According to HSE06, C2SiTi (P3m1, trigonal) has a calculated band-gap energy of 1.75 eV. At the r2SCAN level, AlB2Fe2 MAB phase shows an average DOS within approximately ±0.4 eV of the Fermi level of 0.191 states/eV per atom, a spin polarization near the Fermi level of 27.19 % and a largest atomic spin magnetic moment of 1.604 μ_B. As measured, AlB2Fe2 (Cmmm) has an ordered moment of 1 μB (orthorhombic AlFe2B2 type, powder, for Fe, magnetometry). According to MACE-MPA-0 (machine-learned potential), GePtRuSi (Pmc2_1, orthorhombic) has a min. optical phonon freq. at Γ (imag. as negative) of 72.06 cm^-1. At the r2SCAN+D3(BJ)+SOC level, Mo3Nb2 (I4/mmm, tetragonal) shows an average DOS within approximately ±0.2 eV of the Fermi level of 0.518 states/eV per atom. According to r2SCAN, AgAsCl6Cs (C2, monoclinic) (+1% strain applied along the [001] axis) (remark: without LO-TO splitting) has a highest-frequency Γ mode without LO–TO splitting of 300 cm^-1. At the PBEsol level, ordered NaGaS0.5Se1.5 (C2, monoclinic) shows a transverse elastic wave velocity in the polycrystal of 1.407 km s⁻¹ and a Debye temperature (elastic) of 161.7 K. According to SevenNet-l3i5 (machine-learned potential), AuCoO2 (R-3m, rhombohedral) has an average volume per atom of 12.0 Å³/atom. According to SevenNet-l3i5 (machine-learned potential), CuPtAgAl (F-43m) (remark: without LO-TO splitting) has a highest-frequency Γ mode without LO–TO splitting of 214 cm^-1. According to PBEsol, CdNiSi2Y (I-4m2, tetragonal) has a min. optical phonon freq. at Γ (imag. as negative) of 109.3 cm^-1. According to r2SCAN+rVV10, NbRuTi2 (P4/mmm, tetragonal) has an average DOS within approximately ±0.2 eV of the Fermi level of 0.828 states/eV per atom and an average Fermi velocity of 3.952 10⁵ m/s. According to rSCAN, Br2Cs3I (P-3m1, trigonal) (at the lattice parameters of Cs3Cl2I) has a calculated band-gap energy of 4.52 eV. At the PBEsol level, Hg2Se2TeZn (I-4m2, tetragonal) shows a min. optical phonon freq. at Γ (imag. as negative) of 18.03 cm^-1. At the HISS level, BaGa3Zn (I4mm, tetragonal) (remark: without LO-TO splitting) shows a highest-frequency Γ mode without LO–TO splitting of 186 cm^-1. At the HSE06 level, Ni2Zn3Zr (P6/mmm, hexagonal) shows an average volume per atom of 14.2 Å³/atom. According to r2SCAN, AgHg2BSe4 (Pmn21) has a heat of formation of -0.19 eV per atom. According to r2SCAN, ordered In0.5Al0.25Ga0.25As0.5Sb0.5 (Pm, monoclinic) ((001) in-plane biaxial strain of -1.5%) has a min. optical phonon freq. at Γ (imag. as negative) of 42.88 cm^-1.